{"compound": "Fe3Sn", "space_group": "Fm-3m", "method": "PBEsol", "enthalpy of formation [eV atom⁻¹]": 0.04}
{"compound": "β-Mg3As2", "space_group": "P-3m1, No. 164", "method": "LAK", "enthalpy of formation [eV atom⁻¹]": -0.62, "observed": "Mg3As2 (phase not stated): formation enthalpy -0.91 eV/atom (298 K, Knudsen effusion mass spectrometry)"}
{"compound": "PdCuNiSn", "space_group": "F-43m, No. 216", "method": "PET-OMat-S (machine-learned potential)", "enthalpy of formation [eV atom⁻¹]": -0.14}
{"compound": "InCuS2", "space_group": "P3m1", "method": "WC", "enthalpy of formation [eV atom⁻¹]": -0.48, "observed": "InCuS2 (I-42d): formation enthalpy -222 kJ/mol (give or take 0.034, from 902 to 1,110 K, by Knudsen-cell mass spectrometry)"}
{"compound": "HfSi3C4", "space_group": "P-4m2, No. 115", "method": "PBEsol", "enthalpy of formation [eV atom⁻¹]": -0.10}
{"compound": "AlSn2VO8", "space_group": "I-4, No. 82", "method": "PBE", "enthalpy of formation [eV atom⁻¹]": -1.97}
{"compound": "Rb3PdCoO4", "space_group": "Cmcm, No. 63", "method": "PBE+U", "enthalpy of formation [eV atom⁻¹]": -1.41}
{"compound": "AgCu2Co2", "space_group": "R3m", "method": "PBE", "enthalpy of formation [eV atom⁻¹]": 0.26}
{"compound": "Ba2ZnMoO6", "space_group": "Fm-3m", "method": "LDA", "enthalpy of formation [eV atom⁻¹]": -2.72}
{"compound": "MgCdSnO3", "space_group": "P3m1, No. 156", "method": "PW91", "remark": "doubtful: it includes the strain energy of another functional's geometry", "enthalpy of formation [eV atom⁻¹]": -1.49}
{"compound": "ZnGe2SnO5", "space_group": "P3m1, No. 156", "method": "rev-vdW-DF2", "enthalpy of formation [eV atom⁻¹]": -1.27}
{"compound": "HfSiGe2", "space_group": "P-4m2", "method": "PBEsol", "enthalpy of formation [eV atom⁻¹]": 0.40}
{"compound": "Ga2AlAs2Sb", "space_group": "Cm, No. 8", "method": "PBEsol", "remark": "doubtful: it includes the strain energy of another functional's geometry", "enthalpy of formation [eV atom⁻¹]": -0.26}
{"compound": "CaCdF4", "space_group": "P4/mmm", "method": "PET-MAD-S 1.6 (machine-learned potential)", "enthalpy of formation [eV atom⁻¹]": -3.40}
{"compound": "ReSSe", "space_group": "P3m1, No. 156", "method": "optB88-vdW", "remark": "doubtful: it includes the strain energy of another functional's geometry", "enthalpy of formation [eV atom⁻¹]": -0.24}
{"compound": "La2HfN2S2", "space_group": "P-6m2, No. 187", "method": "PBEsol", "remark": "doubtful: it includes the strain energy of another functional's geometry", "enthalpy of formation [eV atom⁻¹]": -1.60}
{"compound": "CuCdZn2O4", "space_group": "P3m1, No. 156", "method": "PBE", "enthalpy of formation [eV atom⁻¹]": -1.02}
{"compound": "PdCu5Sn2", "space_group": "Pm, No. 6", "method": "AM05", "remark": "doubtful: it includes the strain energy of another functional's geometry", "enthalpy of formation [eV atom⁻¹]": -0.13}
{"compound": "Pt3PdGeSi3", "space_group": "Pm, No. 6", "method": "PBEsol", "enthalpy of formation [eV atom⁻¹]": -0.66}
{"compound": "Ni5B", "space_group": "I4/mmm, No. 139", "method": "PET-OMat-S (machine-learned potential)", "enthalpy of formation [eV atom⁻¹]": 0.06}
{"compound": "In4AlAs5", "space_group": "Cm", "method": "PBE", "remark": "doubtful: it includes the strain energy of another functional's geometry", "enthalpy of formation [eV atom⁻¹]": -0.28}
{"compound": "PbOS", "space_group": "P4/nmm, No. 129", "method": "LDA", "enthalpy of formation [eV atom⁻¹]": -0.42}
{"compound": "InGa2AlAs4", "space_group": "Cm, No. 8", "method": "r²SCAN", "enthalpy of formation [eV atom⁻¹]": -0.45}
{"compound": "PtPdGeSi", "space_group": "P21/m, No. 11", "method": "AM05", "enthalpy of formation [eV atom⁻¹]": -0.58}
{"compound": "Sn2SeTe", "system": "sheet", "method": "r²SCAN+rVV10", "remark": "doubtful: it includes the strain energy of another functional's geometry", "enthalpy of formation [eV atom⁻¹]": -0.21}
{"compound": "Ni4GeSi3", "space_group": "Pm, No. 6", "method": "PBEsol", "enthalpy of formation [eV atom⁻¹]": -0.53}
{"compound": "FeNi3Si4", "space_group": "R3, No. 146", "method": "PBEsol", "enthalpy of formation [eV atom⁻¹]": -0.60}
{"compound": "ZrMoS3Te", "space_group": "P3m1, No. 156", "method": "LDA", "enthalpy of formation [eV atom⁻¹]": -1.00}
{"compound": "Ti2SiGe", "space_group": "Pmmm, No. 47", "method": "PBEsol", "enthalpy of formation [eV atom⁻¹]": -0.57}
{"compound": "HfZrO4", "space_group": "R-3m, No. 166", "method": "vdW-DF-cx", "remark": "doubtful: it includes the strain energy of another functional's geometry", "enthalpy of formation [eV atom⁻¹]": -3.65}
{"compound": "Lu4RuAuAg2", "space_group": "R-3m", "method": "r²SCAN", "remark": "doubtful: it includes the strain energy of another functional's geometry", "enthalpy of formation [eV atom⁻¹]": -0.57}
{"compound": "Ga3O4Cl", "space_group": "P4/mmm, No. 123", "method": "PBE", "enthalpy of formation [eV atom⁻¹]": -1.22}